Simulation summary

Task: estimate the r²SCAN result for Mn3PdN antiperovskite (ferromagnetic (111) planes stacked antiferromagnetically).
Answer: density of states within about 0.4 eV of the Fermi level 0.711 states/eV per atom and largest spin moment on one atom 3.521 μB

Task: estimate the DFT-LDA result for In5Sn (R32) (remark: without LO-TO splitting).
Answer: highest zone-center phonon 119 cm-1

Task: estimate the rev-vdW-DF2 result for trigonal Hf2Sn2PtS10 (P3m1).
Answer: formation energy -0.99 eV/atom

Task: estimate the rigid-ion Morse (force field) result for SrZrO3 (P4mm) (at 9 GPa) (remark: doubtful).
Answer: volume 13.8 Å³/atom
Experiment gives SrZrO3 (Pnma) at ambient pressure a volume of 13.79 Å³/atom (diffraction).

Task: estimate the PW91 result for trigonal HfTi2N3 (P-3m1).
Answer: computed band gap 0.00 eV

Q: What does PBE+D3(BJ) give for tetragonal BaBiS2Br (I4mm)?
A: The lowest optical phonon at the zone centre (negative if imaginary) is 20.77 cm⁻¹.

Q: What does DFT-LDA give for TiNb2CN2 (P3m1) (on the lattice of HfNb2CN2)?
A: The density of states within about 0.2 eV of the Fermi level is 0.475 states/eV per atom.

Task: estimate the PET-OMAD-S (machine-learned potential) result for orthorhombic titanium monosilicide (Cmmm) (+3% biaxial strain in (001), no Poisson relaxation).
Answer: energy relative to the unstrained cell 22.22 meV/atom and mean in-plane stress, positive in tension 7.801 GPa